Crystal; Space group; System; Method; Remark; Result; measured
W3Mo2; Fmmm; -; TPSS; -; electronic DOS in a window of about ±0.2 eV centered on the Fermi energy 0.527 states/eV per atom; -
hexagonal MnB2; No. 191; -2.4% (11-20) biaxial strain; DFT-PBE; not the ground state; "electronic DOS in a window of about ±0.2 eV centered on the Fermi energy 0.304 states/eV per atom; mean Fermi speed 5.046 10⁵ m/s; spin polarisation near the Fermi level -0.39 %; largest on-site spin moment 1.612 μ_B; energy relative to the unstrained structure 15.55 meV per atom; mean in-plane stress (negative in compression) -14.69 GPa"; unstrained MnB2 (P6/mmm): ordered moment 2.6 μB (for Mn, 77 K)
rhombohedral Ge3C2; No. 160; -; r2SCAN+rVV10; -; electronic DOS in a window of about ±0.2 eV centered on the Fermi energy 0.168 states/eV per atom; -
Hf4ZrN5; R-3m; -; AM05; -; electronic DOS in a window of about ±0.2 eV centered on the Fermi energy 0.297 states/eV per atom; -
rhombohedral AlRu; No. 166; -; DFT (r2SCAN); -; "electronic DOS in a window of about ±0.2 eV centered on the Fermi energy 0.647 states/eV per atom; mean Fermi speed 4.723 10⁵ m/s"; -
tetragonal NiPtFe6; No. 123; -; DFT-PBEsol; -; "electronic DOS in a window of about ±0.2 eV centered on the Fermi energy 0.990 states/eV per atom; spin polarisation near the Fermi level -58.92 %; largest on-site spin moment 2.674 μ_B"; -
AgInBi; Imm2; +2% uniaxial strain along [010]; DFT-PBE; -; "electronic DOS in a window of about ±0.2 eV centered on the Fermi energy 0.423 states/eV per atom; mean Fermi speed 9.564 10⁵ m/s"; -
monoclinic CoOsSb4; No. 10; +2% (001) biaxial strain; DFT (r2SCAN); doubtful; electronic DOS in a window of about ±0.2 eV centered on the Fermi energy 0.165 states/eV per atom; -
CrMn3Zn4; P4/mmm; -; DFT-PBE; "not the ground state; doubtful"; "electronic DOS in a window of about ±0.2 eV centered on the Fermi energy 0.478 states/eV per atom; spin polarisation near the Fermi level -27.23 %"; -
Cu3Au-type MnNi3; -; -1% (111) biaxial strain; DFT-PBEsol; -; "electronic DOS in a window of about ±0.2 eV centered on the Fermi energy 1.132 states/eV per atom; spin polarisation near the Fermi level 11.94 %; largest on-site spin moment 3.019 μ_B; energy relative to the unstrained structure 3.335 meV per atom; mean in-plane stress (negative in compression) -4.792 GPa"; unstrained MnNi3 (Pm-3m): ordered moment 3.5 μB (for Mn, roughly)
monoclinic SnZn3Ag3Ge; No. 6; at the lattice parameters of Pd3Zn3SnGe; DFT-PBE; -; electronic DOS in a window of about ±0.2 eV centered on the Fermi energy 0.299 states/eV per atom; -
HfTiCr2N4; P2/m; on the lattice of HfTiV2N4; DFT-PBEsol; -; "electronic DOS in a window of about ±0.2 eV centered on the Fermi energy 0.273 states/eV per atom; spin polarisation near the Fermi level -48.65 %; largest on-site spin moment 2.291 μ_B"; -